crystal  symmetry  case  observed  theory  remark  result
Bi2CdO4  P-1  -  -  r²SCAN  -  enthalpy of formation -1.2 eV atom⁻¹
Ga4V2O9(01-12) surface  P-3c1, No. 165  -  -  r2SCAN+U  -  surface energy 1.4 J/m2
Ga4PbSb2Te  I-42m  -  -  HSE06+D3  -  volume 29 Å^3/atom
Mg2GaSbN4  Pc, No. 7  -  -  HSE06  -  calculated band gap E_g 2.9 eV
Nb6PdPt(110) surface  Pm-3, No. 200  -  -  r²SCAN  -  surface energy 2.7 J/m2
beta-FeSe  P4/nmm  -  -  r2SCAN+rVV10  -  largest local moment 3.05 μ_B; saturation magnetic polarisation J_s 0.00 T; energy gain of the FM state over the most stable alternative spin configuration -339 meV per magnetic atom
ZrCuGe2  P4/nmm  (103) surface  -  r²SCAN  -  WF 4.4 eV
LiTmMo2O8  P2/c  (010) surface  -  r²SCAN  -  surface energy 0.5 J/m2
Ni7RhSi8(-111) surface  P-1, No. 2  -  -  r²SCAN  -  r2SCAN molecular adsorption energy of N2 -0.61 eV
Zn3N2  Ia-3, No. 206  -  -  a fit to the RPA's screening (on r2SCAN's bands)  -  range-separation parameter 1.36 Å⁻¹
CaGeO3 wollastonite  P-1  -  -  an optimally tuned hybrid (PBE-based, with a spin-orbit correction)  -  min. direct gap minus E_g (optimally tuned hybrid DFT) 0.13 eV
TiO2-II  -  -  TiO2 (Pbcn): band gap = 3.18 eV (powder, nanostructure, valence-loss EELS and UV-VIS diffuse reflectance)  HSE06  -  calculated band gap E_g 4.2 eV
wurtzite GaN  P63mc, No. 186  no spin  GaN (P63mc): formation enthalpy = -37.7 kcal/mol (standard heat of formation extracted from N2 equilibrium pressure curve, equilibrium N2 pressure)  r²SCAN  -  enthalpy of formation -0.7 eV atom⁻¹
CuAsTe(201) surface  Pnma, No. 62  -  -  r2SCAN+rVV10  perhaps lowered by a distortion  surface energy 0.5 J/m2
K4CaBr6  R-3c  -  -  HSE06  -  calculated band gap E_g 5.6 eV
CrGa4  Im-3m  (211) surface, no spin  -  r²SCAN  -  surface energy 1.6 J/m2
LaNi3Ge2(10-14) surface  P63/mmc, No. 194  no spin  -  r²SCAN  -  surface energy 1.4 J/m2
Sc3Si6N11(110) surface  P4bm, No. 100  atoms: as cut  -  band alignment in G0W0 (on r2SCAN's bands)  -  ionization energy (G0W0) 5.41 eV; E_vac − E_CBM (G_0W_0) 1.16 eV
Ge2P2S6  R-3, No. 148  -  -  G0W0 with spin-orbit coupling  -  calculated band gap E_g 2.2 eV
TlAgS(100) surface  Pnma, No. 62  -  -  r²SCAN  -  valence band maximum below the vacuum level 3.9 eV
rock-salt BaO  Fm-3m  -  bulk modulus = 66.2 GPa (halite, isothermal)  PBEsol  -  compression modulus 78 GPa
orthorhombic CaSnO3  -  -  optical gap = 4.44 eV (perovskite)  HSE06  -  calculated band gap E_g 4.2 eV
MgZr(BO3)2(01-12) surface  R-3, No. 148  -  -  band alignment in G0W0 (on r2SCAN's bands)  about 0.7 eV less on a face of like energy  ionization energy (G0W0) 9.84 eV; G0W0 electron affinity of the most stable surface 2.59 eV
BaBi2O4  C2/m, No. 12  Be interstitial (Be_{i})  -  r2SCAN+rVV10, against HSE06's band edges  -  donor ionization energy ΔE_D from the conduction band edge 0.09 eV; depth of the defect's deepest level from the nearer band edge 0.49 eV
hexagonal ZrO  P-62m, No. 189  -  -  r2SCAN+rVV10  -  magnetization M 0.0 Bohr magnetons per atom
W6Fe7  R-3m  (01-12) surface  -  r²SCAN  -  surface energy 3.0 J/m2
Ru2Be2Ga  I4/mmm  (001) surface  -  the study of adsorption in HSE06+D4 (starting from r2SCAN's structures)  -  hydrogen adsorption energy E_ads at the HSE06-D4 level -0.895 eV
AgIn  Pnma, No. 62  -  -  r²SCAN  -  magnetization M 0.0 Bohr magnetons per atom
GeAs4Te7  P-3m1, No. 164  -  -  r²SCAN  -  enthalpy of formation 0.0 eV atom⁻¹
Pt5ZnAl2  Cmmm, No. 65  -  -  r²SCAN  -  enthalpy of formation -0.8 eV atom⁻¹
Ba2La2O5  Pnma  -  -  HSE06  -  calculated band gap E_g 3.9 eV
CaCd2P2  P-3m1  -  band gap = 1.58 eV (powder, photoluminescence)  HSE06  -  calculated minimum direct band gap 1.60 eV